Calculated properties

At the EAM (force field) level, the Ta-Fe compound Ta3Fe2 (I4/mmm, No. 139) shows an average volume per atom of 15.0 Å3/atom.
According to vdW-DF-C09, CsKBa2Sb2 (P-3m1) (1 + 1 superlattice) has an average volume per atom of 38.7 Å3/atom.
According to r2SCAN meta-GGA, Ti4Zn2ON (Amm2, No. 38) (1 + 1 superlattice) has an average volume per atom of 12.6 Å3/atom.
At the r2SCAN meta-GGA level, the Sc-Ag-Cu-Ga compound ScAgCuGa (F-43m, No. 216) shows an average volume per atom of 16.1 Å3/atom.
According to PBEsol+D3, Mg3ZnSe2S2 (Cmm2, No. 35) (1 + 1 superlattice) has an average volume per atom of 22.8 Å3/atom.
At the HSE06 hybrid DFT level, the Ag-Al compound AgAl (P2_1/m, No. 11) shows an average volume per atom of 17.1 Å3/atom. In experiments on AgAl (R-3m), the volume is 17.18 Å³/atom (diffraction).
According to optPBE-vdW, SnTe2 (tin telluride) (P-3m1, No. 164) has an average volume per atom of 32.6 Å3/atom.
At the r2SCAN meta-GGA level, TaNbRu2Co2Al2 (P-4m2, No. 115) (2 + 2 superlattice) shows an average volume per atom of 14.0 Å3/atom.